{"compound": "ordered In0.875Al0.125P", "space_group": "#216", "method": "LDA", "mean atomic volume [Å³ per atom]": 24.2}
{"compound": "AgCuGa2", "space_group": "Pmm2", "method": "PET-OMAD-S (machine-learned potential)", "mean atomic volume [Å³ per atom]": 15.2}
{"compound": "α-Ti", "space_group": "P63/mmc", "system": "+1.5% biaxial strain in the (10-10) plane", "measured": "unstrained Ti (P63/mmc): volume = 17.64 Å³/atom (diffraction)", "method": "WC", "mean atomic volume [Å³ per atom]": 17.0}
{"compound": "RbAlS2", "space_group": "#40", "method": "SevenNet-0 (machine-learned potential)", "mean atomic volume [Å³ per atom]": 33.4}